DFT results

r2SCAN+D3(BJ) gives ScOF (Pmmn) a formation enthalpy of -4.1 eV/atom.
HSE06 gives Ag5F4I (No. 87) (biaxial ε_∥ = +0.75%, (001) plane) a calculated energy band gap of 1.7 eV.
r2SCAN+rVV10 predicts that GeBiSbTe4 (No. 8) (biaxial ε_∥ = -3.6%, (100) plane) (remark: doubtful: the gap is so narrow that the bands may be crossed or inverted) has a calculated energy band gap of 0.1 eV. In the lab, unstrained GeBiSbTe4 (trigonal, R-3m) shows a band gap of 0.2 eV.
HSE06 predicts that titanium nickel silicide (TiNi2Si6) (No. 164) (biaxial ε_∥ = -2%, (0001) plane) has a calculated energy band gap of 0.0 eV.
PBEsol predicts that lanthanum aluminum sulfide (LaAlS3) (No. 167) (-1.5% uniaxial strain parallel to [1-100]) has a calculated energy band gap of 1.3 eV.
PBEsol gives K4CuBr5 (R3m) a calculated E_g (direct) of 1.095 eV.
HSE06 predicts that In2AlN3 (P-3m1) has a calculated energy band gap of 2.3 eV.
PET-OMat-S (machine-learned potential) gives Pb4PtSe2Te3 (No. 107) a formation enthalpy of -0.3 eV/atom.
WC predicts that barium bismuth bromide (Ba2BiBr) (No. 166) has a hole effective mass (harmonic mean over directions) of 0.454 m₀.
MEAM (force field) gives intermetallic Ti3Co5 (No. 65) a lowest zone-centre optic mode frequency (negative when imaginary) of 83.63 cm^-1.
LDA predicts that rubidium gold carbide (RbAuC2) (No. 123) has a cell volume per atom of 24 Å³ per atom.
HSE06 predicts that Ti2NbVO8F2 (No. 8) has a formation enthalpy of -3.0 eV/atom.
r2SCAN predicts that SiCoGe (No. 62) has a calculated energy band gap of 0.0 eV.
B1WC gives Na2Ta2Se3S (No. 156) ((0001) biaxial strain, ε_∥ = +2%, ε_⊥ = 0) a calculated energy band gap of 1.1 eV.
r2SCAN+D3(BJ) predicts that CH4N2Te (No. 129) has a volumetric mass density of 2.679 g/cm3, an avg. NN distance r_NN of 1.188 Å, a lattice constant a of 5.761 Å, a c-axis length of 6.411 Å and an average first-shell bond length around the Te site of 1.985 Å.
LDA predicts that Co2B (I4/mcm) (spins ferromagnetic) has a D(E) averaged from about 0.4 eV below to about 0.4 eV above E_F of 1.148 states/eV per atom, a DOS spin polarization near E_F of -40.88 % and a highest spin magnetic moment among all atomic sites of 0.800 Bohr magnetons. Measurements on Co2B (tetragonal CuAl2-type, I4/mcm) find an ordered moment of 0.8 μB (for Co).
r2SCAN-L predicts that copper antimonide (Cu7Sb) (No. 225) has a D(E) averaged from about 0.2 eV below to about 0.2 eV above E_F of 0.344 states/eV per atom.
PET-OMat-S (machine-learned potential) gives lutetium indium carbide (LuIn3C3) (No. 194) a cell volume per atom of 16 Å³ per atom.
r2SCAN gives Ag2HgSiS3Se (No. 8) a bulk elastic modulus of 53 GPa.
r2SCAN predicts that intermetallic WMoIrCu (No. 25) (-1% uniaxial strain parallel to [010]) has a longest Mo bond length in the first coordination shell of 2.851 Å and an average Poisson strain of 0.289 %.
r2SCAN predicts that AgFeBr2I2 (No. 5) has a magnetic moment per atom of 0.0 μ_B/atom.
WC gives intermetallic Sc2FeCo3 (No. 166) (biaxial ε_∥ = -0.8%, (0001) plane) a D(E) averaged from about 0.2 eV below to about 0.2 eV above E_F of 1.143 states/eV per atom, a DOS spin polarization near E_F of -16.22 % and a highest spin magnetic moment among all atomic sites of 1.718 Bohr magnetons.
HSE06 gives yttrium tungsten sulfide (Y6WS12) (No. 148) (biaxial ε_∥ = -0.8%, (0001) plane) a calculated energy band gap of 1.3 eV.
SevenNet-l3i5 (machine-learned potential) predicts that intermetallic MnFe2Co (No. 139) has a lowest zone-centre optic mode frequency (negative when imaginary) of 158.9 cm^-1.
r2SCAN+D3(BJ) predicts that TlGaSSe (No. 186) (+2.4% uniaxial strain parallel to [11-20]) has a cell volume per atom of 26 Å³ per atom.
PBEsol predicts that chromium titanium hafnium nitride (CrTi2HfN4) (No. 160) (P = 8 GPa) has a D(E) averaged from about 0.2 eV below to about 0.2 eV above E_F of 0.320 states/eV per atom, a DOS spin polarization near E_F of -22.33 % and a highest spin magnetic moment among all atomic sites of 2.042 Bohr magnetons.
optB88-vdW predicts that zirconium iron silicide (ZrFeSi) (No. 129) has a calculated energy band gap of 0.0 eV.
LDA gives CaSnCl6 (R-3) (on the lattice of CaTiCl6) a second-order elastic constant C33 of 69.42 GPa, a second-order elastic constant C44 of 24.32 GPa, a ν_VRH of 0.339, a longitudinal sound velocity v_l (polycrystalline) of 4.786 km/s, an isotropic aggregate V_S of 2.360 km/s and a Debye temperature from elastic constants of 279.5 K.
r2SCAN+rVV10 gives Pb3STe2 (P-3m1) a formation enthalpy of -0.6 eV/atom.
PBEsol gives intermetallic UNiBi2 (No. 129) (remark: not the ground state; without LO-TO splitting) a top zone-centre optical mode of 154 cm^-1.
PBEsol predicts that BaSiSe3 (No. 12) (remark: doubtful) has a hole effective mass (harmonic mean over directions) of 0.759 m₀.
GLLB-SC predicts that Sb2S3 (No. 167) (P = 1 GPa) has a calculated energy band gap of 2.0 eV. Experiment gives Sb2S3 (Pnma) at ambient pressure a band gap of 1.62 eV.